Simulation summary

crystal & symmetry & case & functional & result & experiment \\
\hline
In$_{4}$Te$_{3}$ (tetraindium tritelluride) & Pnnm & - & an independent-particle absorption spectrum (r²SCAN+rVV10, shifted to HSE06's gap) & birefringence at 589 nm 0.374; refractive index at 589 nm 4.61; calculated height of the onset of absorption above the band gap 0.04 eV & - \\
rubidium cadmium fluoride Rb$_{2}$CdF$_{4}$ & I4/mmm & gap: HSE06, wavelength: 589, thickness: 500 & an independent-particle absorption spectrum (r²SCAN+rVV10, shifted to HSE06's gap) & calculated height of the onset of absorption above the band gap 1.27 eV; spread of the onset of absorption between polarisations 0.16 eV; absorption coefficient at 589 nm 0.00 per μm; limiting solar efficiency of a film 500 nm thick 0.0 %; refractive index at 589 nm 1.48; birefringence at 589 nm 0.004 & - \\
NaPbOBr & P4/nmm & - & r²SCAN+rVV10 & energy of formation -1.5 eV/atom & - \\
calcium iridium silicide CaIr$_{2}$Si$_{2}$ & I4/mmm & - & linear response in r²SCAN & electron-phonon coupling λ 0.21 & - \\
As1 Na1 Te2 & C2/c & - & HSE06 & calculated least direct gap 1.30 eV & - \\
gamma-manganese dioxide & C2/m & - & HSE06 & calculated least direct gap 2.63 eV; density 5.03 g/cm³ & MnO2 (phase not stated): density 5.03 g/cm³ (synthetic); MnO2 (pyrolusite, P42/mnm): band gap 0.25 eV \\
NiBeSi & F-43m & - & r2SCAN & density 4.50 g/cm³; energy above competing phases 157 meV/atom; cohesive energy 4.62 eV/atom; states at Fermi level 0.38 per eV per atom & - \\
As5 Cu1 Ga2 Si2 & C2 & - & a calculation of effective masses (r²SCAN on HSE06's structure, without spin-orbit coupling) & hole mass in the lightest direction 0.14 mₑ; hole mass in the heaviest direction 1.63 mₑ; holes' distance to the next band at their edge 0.21 eV; electrons' least distance to the next band, among the states near their edge 0.82 eV; holes' least distance to the next band, among the states near their edge 0.16 eV; distance from the electrons' edge to the other spin's 0.00 eV & - \\
Mg2 P2 Se6 & P2 & - & r²SCAN+rVV10 & net moment 0.0 μB/atom & - \\
PbI$_{2}$ (lead iodide) & Pbcn & - & r²SCAN+rVV10 & volume 44 Å³/atom & PbI2 (R-3m): volume 41.84 Å³/atom (diffraction) \\
NbSe (niobium monoselenide) & P$\bar{6}$m2 & - & PBE & density 7.94 g/cm³; energy above competing phases 217 meV/atom; cohesive energy 5.37 eV/atom; states at Fermi level 0.73 per eV per atom & - \\
Al1 H1 O2 Sr1 & Ima2 & - & r2SCAN & energy above competing phases 50 meV/atom & - \\